First-principles data

Compound	Space group	System	Theory	Remark	Result	measured
Hf<sub>2</sub>ZrSe<sub>3</sub>Te<sub>3</sub>	P3m1, No. 156	-	PBE+D3(BJ)	-	average DOS within approximately ±0.2 eV of the Fermi level 0.238 states/eV per atom; modulus of rigidity (Hill average) 23.58 GPa; Young's modulus E in the Hill approximation 56.55 GPa; elastic tensor component C<sub>11</sub> 84.05 GPa; elastic tensor component C<sub>12</sub> 14.73 GPa; elastic tensor component C<sub>13</sub> 11.41 GPa	-
HfSnO4	I41md	-	r²SCAN	without LO-TO splitting	ω<sub>max</sub>(Γ) 788 cm-1	-
L12 Fe<sub>3</sub>Pt	-	-	GGA-PBEsol	-	volume 12.4 Å^3/atom	volume 14.49 Å³/atom (diffraction)
B2 NiAl	Pm-3m, No. 221	+3.6% axial strain along [001] at fixed cross-section	GGA-PBE	without LO-TO splitting	ω<sub>max</sub>(Γ) 281 cm-1	-
SbB<sub>2</sub>As<sub>3</sub>	Cmc2<sub>1</sub>, No. 36	external pressure of 16 GPa	GGA-PBE	-	volume 16.0 Å^3/atom	-
ordered Si<sub>2.5</sub>Ge<sub>0.5</sub>P<sub>4</sub>	Pm, No. 6	-	LDA	-	average DOS within approximately ±0.4 eV of the Fermi level 0.146 states/eV per atom	-
ordered NbAs<sub>0.75</sub>P<sub>0.25</sub>	P1, No. 1	P1-type order, 50% pairs of dissimilar atoms	r2SCAN+D3(BJ)-ATM	doubtful: it includes the strain energy of another functional's geometry	formation energy per atom -0.89 eV/atom	-
Cd<sub>4</sub>S<sub>2</sub>SeTe	Pm, No. 6	-	PBE+D3(BJ)	-	modulus of rigidity (Hill average) 13.37 GPa; Young's modulus E in the Hill approximation 36.85 GPa; VRH Poisson's ratio 0.378; v<sub>L</sub> (polycrystal) 3.594 km s⁻¹; polycrystalline shear wave velocity 1.592 km s⁻¹	-
Sn<sub>2</sub>Ge<sub>2</sub>SSe<sub>3</sub>	Pm, No. 6	external pressure of 3 GPa	r2SCAN+rVV10	-	volume 23.0 Å^3/atom	-
GeSi11	Cm	-	GFN1-xTB (tight binding)	-	volume 22.2 Å^3/atom	-
NaBiO2	P21/m	-	GGA-PBE	-	mean nearest-neighbour distance 2.204 Å; lattice constant b 3.452 Å; conventional unit-cell parameter β 113.1 deg; shortest interatomic distance involving Bi 2.152 Å	-
zinc-blende GaP	F-43m	-	GW (G0W0 from PBE)	-	calculated direct gap E<sub>g</sub>,dir 2.680 eV	smallest direct gap 2.78 eV (E0 end point of the alloy series)